First-principles data

SiC (Cm) | PET-OMat-S (machine-learned potential) | average volume per atom 11.2 Å³ per atom [measured: SiC (24-layer polytype, R3m): volume 10.37 Å³/atom (diffraction)]
alpha-NaFeO2-type potassium bismuth disulfide | DFT-LDA | formation energy per atom -0.92 eV/atom
rhombohedral Bi<sub>2</sub>Sb<sub>2</sub>S<sub>3</sub>Te<sub>3</sub> (R3m), ε<sub>biax</sub> = +3% in the (001) plane | PBE+D3(BJ) | a 4.259 angstrom | unit-cell parameter c 55.15 angstrom | density 6.556 g/cm3 | average distance from each atom to its closest neighbor 2.940 angstrom | smallest first-neighbour distance of bismuth 2.795 angstrom | longest Bi–neighbour distance in the first coordination sphere 3.051 angstrom
trigonal ordered Ga<sub>0.5</sub>Al<sub>0.5</sub>N (P3m1), P3m1-ordered, unlike-pair fraction 17% | PBE+D4 (remark: doubtful: it includes the strain energy of another functional's geometry) | formation energy per atom -1.11 eV/atom
orthorhombic tridymite (silicon(IV) oxide) (C222<sub>1</sub>), under uniaxial strain of +1% in the [100] direction | non-SCC DFTB (tight binding) | average volume per atom 14.1 Å³ per atom [measured: unstrained SiO2 (C2221): volume 15.08 Å³/atom (diffraction)]
monoclinic Mg<sub>2</sub>SiGeO<sub>6</sub> (Cm) | r²SCAN | m<sub>e</sub>* 0.43 m_0
tetragonal Na<sub>2</sub>TaBiO<sub>6</sub> (P4/mmm), under uniaxial strain of -1% in the [100] direction | MACE-MPA-0 (machine-learned potential) | average volume per atom 13.6 Å³ per atom
alpha-PbO (P4/nmm) | PET-MAD-S 1.6+D3(BJ) (machine-learned potential) | average volume per atom 20.7 Å³ per atom [measured: volume 19.83 Å³/atom (295 K, diffraction)]
trigonal ordered InSe<sub>0.25</sub>S<sub>0.75</sub> (P3m1) | PET-OMAD-S+D3(BJ) (machine-learned potential) | G<sub>Hill</sub> 18.31 GPa | VRH Young's modulus 47.40 GPa | elastic stiffness constant C<sub>11</sub> 76.35 GPa | elastic stiffness constant C<sub>12</sub> 30.63 GPa | elastic stiffness constant C<sub>13</sub> 19.73 GPa | elastic stiffness constant C<sub>33</sub> 58.36 GPa
trigonal In<sub>4</sub>AlBN<sub>6</sub> (P3m1) | GGA-PBEsol (remark: doubtful: the gap is so narrow that the bands may be crossed or inverted) | computed minimum vertical band gap 0.127 eV
tetragonal Cd<sub>3</sub>SnS<sub>2</sub>Te<sub>2</sub> (P4/mmm), P = 0.5 GPa | r²SCAN | computed bandgap energy 0.00 eV
hexagonal Ba<sub>2</sub>Hf<sub>2</sub>P<sub>3</sub>I<sub>3</sub> (P-6m2) | GGA-PBE | average volume per atom 33.5 Å³ per atom
In3AsSb2 (I-4m2) | PET-MAD-S 1.6 (machine-learned potential) | formation energy per atom -0.27 eV/atom
rhombohedral Ni<sub>4</sub>AgCuSn<sub>2</sub> (R-3m), ε<sub>biax</sub> = +1.5% in the (10-10) plane | GGA-PBEsol | electronic DOS in a window of about ±0.2 eV centered on the Fermi energy 0.584 states/eV per atom
La2MnSiO6 (P4/mmm) | WC | magnetic moment per atom 0.34 Bohr magnetons per atom
trigonal Ge<sub>2</sub>Si<sub>5</sub>C<sub>5</sub> (P3m1), P = 1 GPa | r2SCAN+rVV10 | average volume per atom 12.3 Å³ per atom
wolframite-type ferrous tungstate, opposite spins on successive (001) layers | LAK (remark: doubtful) | electronic DOS in a window of about ±0.4 eV centered on the Fermi energy 0.512 states/eV per atom
SrTiI2 (P-3m1), on the lattice of SrZrI2 | DFT-LDA | electronic DOS in a window of about ±0.2 eV centered on the Fermi energy 0.884 states/eV per atom | average band velocity magnitude at E<sub>F</sub> 2.299 10⁵ m/s | spin polarisation of the electronic states near the Fermi level 0.39 % | maximum local spin moment 0.228 Bohr magnetons
B2 HfCo | GGA-PBE (remark: not the ground state) | electronic DOS in a window of about ±0.2 eV centered on the Fermi energy 0.875 states/eV per atom | average band velocity magnitude at E<sub>F</sub> 3.723 10⁵ m/s | spin polarisation of the electronic states near the Fermi level 0.14 % | G<sub>Hill</sub> 64.99 GPa | VRH Young's modulus 172.1 GPa | elastic stiffness constant C<sub>11</sub> 248.4 GPa
vacancy-ordered double perovskite Rb2WCl6 (Fm-3m), -1% biaxial strain in the (111) plane | GGA-PBEsol | electronic DOS in a window of about ±0.2 eV centered on the Fermi energy 1.115 states/eV per atom | strain energy 0.943 meV per atom | mean in-plane stress (negative in compression) -0.364 GPa
ZrPtGe (F-43m), at 4 GPa | PBE0 | computed minimum vertical band gap 3.254 eV
hexagonal ordered Nb<sub>0.5</sub>Ta<sub>0.5</sub>N (P-6m2), P-6m2-ordered, unlike-pair fraction 25% | PET-MAD-S 1.6 (machine-learned potential) | average volume per atom 10.8 Å³ per atom
tetragonal HgBa<sub>2</sub>CuO<sub>4</sub> (P4/mmm) | GGA-PBE | computed bandgap energy 0.00 eV
orthorhombic MgSn<sub>2</sub>O<sub>5</sub> (Cmcm) | r²SCAN (remark: doubtful) | hole effective mass m<sub>h</sub>* harmonically averaged over directions 1.461 m_0